Computed values

r2SCAN run on CuRaB2O5 (C2, #5), Cu-site Au, sublattice concentration 1/6 (remark: doubtful) finished: total magnetization of the cell = 6 μ_B
r2SCAN+D3(BJ) run on KC2N5H4O6 (P1, #1), sheet, thickness of 2 layers finished: direction-averaged hole mass m_h (harmonic mean) = 2.438 m_e
r2SCAN run on Co3AlY2 (R-3m, #166) finished: reflectivity at 589 nm = 57.27 %, index of refraction at 589 nm = 3.037, Im(ñ) at 589 nm = 3.483, index of refraction at 193 nm = 1.317, Im(ñ) at 193 nm = 1.711
r2SCAN run on delafossite CoPdO2, Co-site Mo, sublattice concentration 1/7 finished: lattice parameter a = 2.866 Å, cell length c = 17.94 Å, mean dopant-site bond length (CN = 6) = 2.021 Å, ΔV/V (per-atom volumes) = 3.666 %
PBEsol run on La2Pd6Al, (10-10) film, about 10 Å thick (on the ordered crystal's own axes), with Ce for the outermost La finished: WF = 3.57 eV
SevenNet-l3i5+D3(BJ) (machine-learned potential) run on Sn2Ge2S3Se5 (P3m1, #156), neutral missing Ge atom (next to 6 Se), relative to the pure elements, supercell of 36 atoms finished: ΔE_f = 2.21 eV
HSE06 run on BiInAg (F-43m, #216), neutral antisite Ag on the In sublattice, supercell of 24 atoms (remark: doubtful) finished: mean density of states in a window of roughly ±0.4 eV centred on E_F = 0.439 states/eV per atom
MS1 run on Ag2NaCl3 (I4/mmm, #139) finished: direction-averaged hole mass m_h (harmonic mean) = 0.794 m_e
HISS run on Cs2SnBr4I2 (I4/mmm), (100) surface, 15.9 Å film finished: theoretical band gap E_g = 2.48 eV; vs lab value: Cs2SnBr4I2 (alloy, Fm-3m): band gap = 1.63 eV (film, from diffuse reflectance spectra)
vdW-DF-C09 run on Tl2GeSe3 (P-1, #2) finished: theoretical largest spacing between adjacent energy levels near the Fermi level = 1.122 eV, theoretical energy gap between occupied and unoccupied states = 1.122 eV; vs lab value: band gap = 1.7 eV (triclinic)
r2SCAN run on Sn6V6Hf (P6/mmm, #191), (10-11) slab, slab thickness = 8.3 Å finished: WF = 4.45 eV
r2SCAN run on V2Ta4Si5 (C2/c, #15), Si-site Sb (next to 3 Si, 5 Ta and 2 V), sublattice concentration 1/20 finished: substitution energy = 2.38 eV
MGGAC run on Sc3SiC (Pm-3m, #221), Si-site In, dopant: In, 25% finished: mean density of states in a window of roughly ±0.4 eV centred on E_F = 0.359 states/eV per atom
PBEsol run on IrLa2 (P-3m1, #164), neutral interstitial La, supercell of 27 atoms finished: mean density of states in a window of roughly ±0.4 eV centred on E_F = 0.978 states/eV per atom
HSE06 run on CaBaSb (P4/nmm, #129), neutral missing Sb atom, supercell of 24 atoms finished: mean density of states in a window of roughly ±0.4 eV centred on E_F = 1.036 states/eV per atom
PBEsol run on V3Te (Pm-3n) finished: formation enthalpy = -0.21 eV/atom
r2SCAN run on AgPdPt2Sc4 (R-3m, #166), neutral antisite Sc on the Pt sublattice, supercell of 32 atoms finished: mean density of states in a window of roughly ±0.4 eV centred on E_F = 0.734 states/eV per atom
r2SCAN run on NiFr2HF3 (Fmm2, #42) finished: formation enthalpy = -1.95 eV/atom
HSE06 run on In2CuNi2 (P3m1, #156), (11-20) slab, slab thickness = 4.2 Å finished: WF = 4.27 eV
PBEsol+DMFT run on Al2Ru2LaB (P4/mmm, #123) finished: maximum dynamically screened moment of a d shell in the paramagnetic state = 0.048 μ_B, max. instantaneous d moment = 1.443 μ_B, quasiparticle mass renormalisation = 1.064
PBEsol run on Al3NiIr2Ti3 (P-62m, #189), neutral missing Ti atom, supercell of 27 atoms finished: mean density of states in a window of roughly ±0.4 eV centred on E_F = 0.597 states/eV per atom
PBEsol run on wurtzite InSb, In-site Pd, dopant: Pd, 5.56% finished: theoretical energy gap between occupied and unoccupied states = 0.000 eV
r2SCAN run on kotulskite (PdTe) (P63/mmc), Bi substituting for Pd, 4.17% Bi finished: lattice parameter a = 4.211 Å, cell length c = 5.793 Å, mean dopant-site bond length (CN = 8) = 3.041 Å, ΔV/V (per-atom volumes) = 2.386 %
r2SCAN run on ZnHfMg (P4/nmm, #129), (1 0 0) slab, slab thickness = 8.0 Å finished: mean density of states in a window of roughly ±0.2 eV centred on E_F = 0.595 states/eV per atom
r2SCAN+SOC run on Ru2LaGeSi (I4mm, #107), (1 0 0) slab, slab thickness = 8.5 Å finished: WF = 4.14 eV
PET-OMat-S (machine-learned potential) run on AlInZr2 (I-4m2, #119) finished: formation enthalpy = -0.33 eV/atom
HSE12s run on La5RuSn2 (Pbam), (010) surface, 6.2 Å film finished: theoretical band gap E_g = 0.00 eV
N12 run on Ni2TiZrGe2 (R3m, #160) finished: conduction-band effective mass = 0.62 m_e
SCAN+rVV10 run on AlPtY2 (P4/mmm, #123) finished: mean density of states in a window of roughly ±0.4 eV centred on E_F = 0.416 states/eV per atom
EAM (force field) run on Al10NiCo3Ti2 (Amm2, #38) (remark: doubtful: it relaxed to a cell whose proportions differ from the given one's by over 8%) finished: incompressibility = 75 GPa
PBEsol run on Cu2ZnGeS2Se2 (Pmn21), (110) surface, 10.0 Å film finished: E_vac − E_CBM = 3.98 eV
r2SCAN run on Cu5Au (P-62m, #189), neutral missing Cu atom (next to 3 Au and 9 Cu), supercell of 36 atoms finished: mean density of states in a window of roughly ±0.4 eV centred on E_F = 0.288 states/eV per atom